Q: What does PET-OMat-S (machine-learned potential) give for monoclinic Ag4Cu [C2/c, monoclinic]?
A: The average volume per atom is 16.7 Å³/atom.

In the lab, AgInS2 (I-42d) shows a volume of 24.16 Å³/atom (diffraction).
Task: estimate the LDA result for chalcopyrite AgInS2 [I-42d].
Answer: average volume per atom 23.0 Å³/atom

Task: estimate the r2SCAN result for YMoO3 [Pnma] (remark: not the ground state).
Answer: average volume per atom 12.3 Å³/atom

Task: estimate the PET-OMat-S (machine-learned potential) result for PdNi2Al3 [P4/mmm].
Answer: average volume per atom 12.9 Å³/atom